Relaxed structures from a DFT study of Sn on As's site in GaAs (F-43m)

They can include metastable forms, forms that only their symmetry keeps from distorting, and reference structures, such as a clean host or a free molecule. Many lattices were held, and may come from another functional.

A supercell with the defect (31 As, 32 Ga and 1 Sn atoms, charge +1, net moment 2 μB), relaxed in r2SCAN:
64
Lattice="0 11.3437 0 -11.3437 0 0 0 0 11.3437" pbc="T T T"
Ga -5.667 0.006 0.002
Ga -2.841 2.837 0.002
Ga -11.341 5.68 0.002
Ga -8.51 8.506 0.002
Sn -9.926 1.42 1.418
As -4.254 1.421 1.418
As -7.065 4.281 1.422
As -1.442 4.281 1.414
As -9.926 7.093 1.418
As -4.254 7.093 1.418
As -7.065 9.904 1.414
As -1.443 9.904 1.422
Ga -2.841 0.006 2.833
Ga -5.667 2.837 2.834
Ga -8.51 5.68 2.834
Ga -2.85 5.689 2.845
Ga -11.341 8.506 2.833
Ga -5.657 8.497 2.846
Ga -0.081 2.92 2.917
Ga -8.426 11.265 2.917
As -7.065 1.425 4.278
As -1.443 1.417 4.278
As -9.922 4.281 4.278
As -4.255 4.258 4.255
As -7.089 7.092 4.255
As -1.419 7.094 4.255
As -9.93 9.904 4.279
As -4.253 9.928 4.255
Ga -11.341 0.006 5.677
Ga -8.51 2.837 5.677
Ga -2.85 2.849 5.686
Ga -5.671 5.676 5.672
Ga -0.009 5.689 5.686
Ga -8.498 8.497 5.686
Ga -2.836 8.511 5.672
Ga -5.657 11.337 5.686
As -9.926 1.421 7.09
As -4.254 1.422 7.09
As -7.089 4.258 7.089
As -1.419 4.258 7.091
As -9.926 7.093 7.09
As -4.254 7.094 7.09
As -7.089 9.928 7.091
As -1.419 9.928 7.089
Ga -8.51 0.006 8.503
Ga -11.341 2.837 8.502
Ga -5.658 2.849 8.494
Ga -8.498 5.689 8.493
Ga -2.836 5.676 8.507
Ga -5.671 8.511 8.507
Ga -0.01 8.497 8.493
Ga -2.85 11.337 8.493
As -7.065 1.417 9.901
As -1.442 1.425 9.901
As -9.93 4.281 9.901
As -4.253 4.258 9.925
As -7.089 7.094 9.925
As -1.419 7.092 9.925
As -9.922 9.904 9.901
As -4.255 9.928 9.925
Ga -8.427 2.92 11.263
Ga -5.658 5.689 11.334
Ga -2.85 8.497 11.334
Ga -0.081 11.265 11.262

A supercell with the defect (107 As, 108 Ga and 1 Sn atoms, charge +1, net moment 2 μB), relaxed in r2SCAN:
216
Lattice="0 17.0155 0 -17.0155 0 0 0 0 17.0155" pbc="T T T"
Ga -2.845 2.834 0.002
Ga -2.834 8.509 -0.002
Ga -5.678 11.337 -0.002
Ga -14.182 14.171 0.002
Ga -8.506 14.182 -0.002
Sn -15.584 1.431 1.405
As -9.922 1.421 1.415
As -4.258 1.417 1.419
As -12.723 4.292 1.401
As -7.091 4.255 1.416
As -1.437 4.275 1.415
As -15.594 7.093 1.415
As -9.908 7.108 1.418
As -4.264 7.1 1.412
As -12.76 9.925 1.416
As -7.089 9.926 1.416
As -1.418 9.925 1.418
As -4.271 12.744 1.424
As -15.599 12.757 1.419
As -9.916 12.752 1.412
As -12.74 15.579 1.415
As -7.09 15.597 1.418
As -1.459 15.556 1.424
Ga -8.507 0.003 2.833
Ga -11.344 2.841 2.824
Ga -5.677 2.838 2.836
Ga -14.175 5.672 2.824
Ga -8.508 5.674 2.833
Ga -2.856 5.691 2.844
Ga -17.013 8.509 2.833
Ga -11.341 8.508 2.833
Ga -5.677 8.512 2.842
Ga -14.178 11.339 2.836
Ga -8.503 11.339 2.842
Ga -2.838 11.339 2.837
Ga -11.325 14.159 2.844
Ga -5.676 14.178 2.837
Ga -0.004 14.166 2.84
Ga -2.85 17.012 2.84
Ga -0.092 2.887 2.928
Ga -14.128 16.923 2.928
As -12.74 1.421 4.273
As -7.09 1.418 4.254
As -1.459 1.412 4.295
As -15.595 4.275 4.273
As -9.925 4.255 4.252
As -4.258 4.254 4.256
As -12.761 7.09 4.252
As -7.091 7.09 4.254
As -1.417 7.094 4.253
As -15.598 9.925 4.254
As -9.925 9.925 4.254
As -4.256 9.924 4.256
As -12.761 12.758 4.256
As -7.091 12.76 4.256
As -1.423 12.754 4.259
As -15.603 15.556 4.295
As -9.922 15.598 4.253
As -4.261 15.593 4.259
Ga -5.676 -0.002 5.673
Ga -14.182 2.834 5.681
Ga -8.506 2.837 5.67
Ga -2.869 2.839 5.705
Ga -11.344 5.671 5.669
Ga -5.676 5.675 5.675
Ga -0.008 5.691 5.692
Ga -14.178 8.509 5.67
Ga -8.508 8.507 5.673
Ga -2.84 8.509 5.676
Ga -11.341 11.339 5.675
Ga -5.672 11.343 5.675
Ga -0.002 11.339 5.673
Ga -14.176 14.147 5.705
Ga -8.506 14.176 5.676
Ga -2.837 14.178 5.673
Ga -11.325 17.008 5.692
Ga -0.004 17.012 5.686
As -15.599 1.417 7.094
As -9.916 1.424 7.1
As -4.271 1.412 7.107
As -12.759 4.256 7.092
As -7.09 4.255 7.09
As -1.42 4.254 7.093
As -15.591 7.1 7.1
As -9.925 7.09 7.088
As -4.254 7.089 7.09
As -12.76 9.926 7.09
As -7.09 9.926 7.089
As -1.42 9.924 7.092
As -15.604 12.744 7.107
As -9.926 12.762 7.09
As -4.255 12.76 7.091
As -12.761 15.596 7.093
As -7.091 15.596 7.092
As -1.423 15.593 7.097
Ga -14.178 0 8.513
Ga -2.838 -0.002 8.512
Ga -11.342 2.838 8.512
Ga -5.678 2.837 8.514
Ga 0 2.838 8.513
Ga -14.178 5.674 8.512
Ga -8.508 5.673 8.506
Ga -2.839 5.675 8.512
Ga -11.342 8.508 8.506
Ga -5.673 8.508 8.509
Ga -0.006 8.512 8.513
Ga -14.178 11.337 8.514
Ga -8.508 11.342 8.509
Ga -2.839 11.343 8.508
Ga -11.341 14.177 8.512
Ga -5.672 14.177 8.508
Ga -0.002 14.178 8.512
Ga -8.503 17.01 8.513
As -12.76 1.419 9.926
As -7.089 1.42 9.925
As -1.418 1.418 9.926
As -15.596 4.255 9.926
As -9.922 4.258 9.924
As -4.254 4.255 9.926
As -12.758 7.094 9.924
As -7.089 7.091 9.924
As -1.418 7.09 9.927
As -15.596 9.926 9.925
As -9.925 9.927 9.924
As -4.253 9.926 9.926
As -12.76 12.761 9.926
As -7.09 12.762 9.926
As -1.42 12.76 9.927
As -15.598 15.597 9.926
As -9.925 15.597 9.927
As -4.256 15.596 9.927
Ga -17.013 0.003 11.342
Ga -11.341 0.002 11.343
Ga -14.174 2.842 11.344
Ga -8.5 2.839 11.336
Ga -2.834 2.837 11.342
Ga -17.013 5.674 11.343
Ga -11.339 5.676 11.339
Ga -5.67 5.673 11.344
Ga -14.177 8.516 11.336
Ga -8.507 8.509 11.343
Ga -2.837 8.507 11.344
Ga -11.342 11.345 11.344
Ga -5.673 11.342 11.343
Ga -0.006 11.339 11.339
Ga -14.178 14.182 11.342
Ga -8.508 14.178 11.344
Ga -2.84 14.176 11.342
Ga -5.677 17.01 11.339
As -9.908 1.418 12.743
As -15.598 7.108 12.743
As -15.594 1.421 12.758
As -4.264 1.424 12.751
As -12.754 4.261 12.755
As -7.088 4.258 12.758
As -1.416 4.255 12.761
As -9.923 7.093 12.759
As -4.252 7.09 12.761
As -12.758 9.927 12.758
As -7.089 9.927 12.76
As -1.418 9.925 12.761
As -15.591 12.752 12.751
As -9.925 12.763 12.761
As -4.254 12.762 12.762
As -12.761 15.599 12.761
As -7.091 15.597 12.761
As -1.417 15.598 12.758
Ga -14.175 0.011 14.179
Ga -8.508 0.002 14.177
Ga -17.004 2.841 14.179
Ga -11.315 2.842 14.15
Ga -5.676 2.838 14.178
Ga -14.174 5.701 14.15
Ga -8.503 5.676 14.175
Ga -2.833 5.671 14.18
Ga -17.013 8.508 14.177
Ga -11.339 8.512 14.175
Ga -5.67 8.508 14.178
Ga -14.178 11.34 14.178
Ga -8.508 11.345 14.178
Ga -2.839 11.339 14.177
Ga -11.344 14.182 14.18
Ga -5.676 14.177 14.177
Ga -0.008 14.159 14.161
Ga -2.856 17.008 14.161
As -12.723 1.434 15.559
As -7.091 1.419 15.596
As -1.437 1.421 15.576
As -15.581 4.292 15.559
As -9.919 4.261 15.59
As -4.256 4.256 15.595
As -12.754 7.097 15.59
As -7.088 7.094 15.593
As -1.416 7.09 15.596
As -15.596 9.925 15.596
As -9.922 9.927 15.593
As -4.254 9.926 15.596
As -12.759 12.759 15.595
As -7.09 12.761 15.596
As -1.42 12.758 15.597
As -15.595 15.579 15.576
As -9.925 15.599 15.596
As -4.258 15.596 15.597
Ga -11.344 0.011 17.01
Ga -5.677 0 17.014
Ga -8.508 2.842 17.01
Ga -14.117 2.899 16.953
Ga -17.004 5.672 17.01
Ga -11.315 5.701 17.01
Ga -5.676 5.674 17.013
Ga -14.174 8.507 17.01
Ga -8.5 8.516 17.013
Ga -11.342 11.34 17.013
Ga 0 11.339 17.014
Ga -2.869 14.147 17.012
Ga -0.093 16.923 16.964

A supercell with the defect (31 As, 32 Ga and 1 Sn atoms, charge +1, net moment 2 μB), relaxed in HSE06 with r2SCAN's correction to the forces for the k-mesh:
64
Lattice="0 11.3332 0 -11.3332 0 0 0 0 11.3332" pbc="T T T"
Ga -5.66 0.005 0.001
Ga -2.841 2.831 0.002
Ga -11.328 5.673 0
Ga -8.502 8.492 0.002
Sn -9.909 1.423 1.409
As -4.25 1.417 1.416
As -7.056 4.277 1.419
As -1.438 4.272 1.408
As -9.916 7.083 1.416
As -4.25 7.084 1.416
As -7.06 9.894 1.408
As -1.445 9.887 1.427
Ga -2.844 0.001 2.832
Ga -5.66 2.833 2.829
Ga -8.5 5.673 2.828
Ga -2.848 5.679 2.843
Ga -11.332 8.489 2.832
Ga -5.654 8.485 2.844
Ga -0.098 2.919 2.931
Ga -8.413 11.235 2.931
As -7.06 1.425 4.272
As -1.445 1.406 4.279
As -9.908 4.272 4.272
As -4.251 4.25 4.25
As -7.083 7.082 4.25
As -1.419 7.082 4.252
As -9.927 9.887 4.279
As -4.251 9.915 4.252
Ga -11.332 0.001 5.677
Ga -8.502 2.831 5.675
Ga -2.849 2.845 5.682
Ga -5.665 5.668 5.666
Ga -0.01 5.679 5.681
Ga -8.488 8.484 5.682
Ga -2.835 8.498 5.668
Ga -5.654 11.323 5.681
As -9.916 1.417 7.084
As -4.25 1.418 7.083
As -7.081 4.252 7.08
As -1.417 4.25 7.085
As -9.916 7.084 7.083
As -4.25 7.083 7.083
As -7.083 9.916 7.085
As -1.419 9.915 7.084
Ga -8.5 0.005 8.493
Ga -11.328 2.833 8.493
Ga -5.651 2.846 8.484
Ga -8.487 5.682 8.484
Ga -2.833 5.668 8.498
Ga -5.665 8.501 8.498
Ga -0.011 8.485 8.487
Ga -2.848 11.323 8.487
As -7.056 1.414 9.889
As -1.438 1.425 9.894
As -9.919 4.277 9.889
As -4.247 4.252 9.914
As -7.081 7.086 9.914
As -1.417 7.082 9.916
As -9.908 9.894 9.894
As -4.251 9.916 9.916
Ga -8.41 2.923 11.243
Ga -0.098 11.235 11.246
Ga -5.651 5.682 11.321
Ga -2.849 8.484 11.322

A supercell with the defect (31 As, 32 Ga and 1 Sn atoms, charge +1, net moment 2 μB), relaxed in PBEsol with r2SCAN's correction to the forces for the k-mesh:
64
Lattice="0 11.3667 0 -11.3667 0 0 0 0 11.3667" pbc="T T T"
Ga -2.844 2.837 0.004
Ga -0.003 5.686 0.006
Ga -8.529 8.522 0.004
Ga -5.68 11.363 0.006
Sn -9.953 1.413 1.428
As -4.262 1.421 1.421
As -7.084 4.282 1.429
As -1.449 4.29 1.421
As -9.946 7.105 1.421
As -4.263 7.104 1.42
As -7.076 9.917 1.421
As -1.438 9.928 1.416
Ga -2.839 0.003 2.838
Ga -5.68 2.835 2.845
Ga -8.531 5.686 2.845
Ga -11.363 8.527 2.838
Ga -0.062 2.921 2.904
Ga -2.857 5.7 2.852
Ga -5.667 8.509 2.852
Ga -8.445 11.303 2.905
As -7.076 1.421 4.291
As -1.438 1.425 4.279
As -9.946 4.29 4.291
As -4.262 4.265 4.264
As -7.102 7.104 4.264
As -1.419 7.11 4.26
As -9.941 9.928 4.28
As -4.257 9.948 4.26
Ga -11.363 0.003 5.681
Ga -8.529 2.837 5.686
Ga -2.855 2.847 5.696
Ga -5.685 5.681 5.687
Ga -0.01 5.7 5.699
Ga -8.519 8.511 5.697
Ga -2.841 8.525 5.683
Ga -5.667 11.356 5.699
As -9.946 1.421 7.103
As -4.263 1.422 7.105
As -7.105 4.261 7.106
As -1.422 4.265 7.104
As -9.945 7.104 7.105
As -4.261 7.105 7.103
As -7.102 9.945 7.104
As -1.419 9.948 7.098
Ga -5.674 2.847 8.515
Ga -0.003 2.835 8.521
Ga -8.52 5.693 8.515
Ga -2.845 5.681 8.527
Ga -5.686 8.522 8.527
Ga -0.01 8.509 8.508
Ga -8.531 11.363 8.521
Ga -2.857 11.356 8.508
As -7.084 1.412 9.926
As -1.45 1.421 9.917
As -9.954 4.282 9.926
As -4.264 4.262 9.947
As -7.105 7.103 9.947
As -1.422 7.104 9.943
As -9.946 9.917 9.917
As -4.262 9.945 9.943
Ga -8.453 2.913 11.295
Ga -0.063 11.304 11.287
Ga -5.674 5.693 11.362
Ga -2.855 8.511 11.361
